compound & space group & experiment & method & C$_{33}$ [GPa] & C$_{44}$ [GPa] & C$_{66}$ [GPa] \\
\hline
sodium chlorate & P2$_1$3 & C44 12 GPa (single crystal, diffuse X-ray scattering) & rev-vdW-DF2 & 56.7 & 13.0 & 13.0 \\
LiAlSi2O6 & C2/c & - & PBEsol & 264 & 94.1 & 79.8 \\
cubic indium oxide & - & - & r²SCAN+D3 & 257 & 66.0 & 66.0 \\
reedmergnerite (NaSi$_3$BO$_8$) & - & - & r²SCAN+D4 & 122 & 60.4 & 40.4 \\
zinc-blende boron phosphide & F$\bar{4}$3m & C44 160 GPa (zincblende, 298 K, Brillouin scattering) & HSE06+D3 & 378 & 209 & 209 \\
rock-salt sodium iodide & - & C44 7.33 GPa (single crystal, 300 K) & vdW-DF3-opt2 & 38.3 & 7.6 & 7.6 \\
rock-salt vanadium nitride & Fm$\bar{3}$m & VN (Fm-3m): C44 133 GPa (film, line-focus acoustic microscopy) & optB88-vdW & 620 & 124 & 124 \\
post-perovskite CaPtO$_3$ & - & - & r²SCAN0 & 376 & 79.6 & 104 \\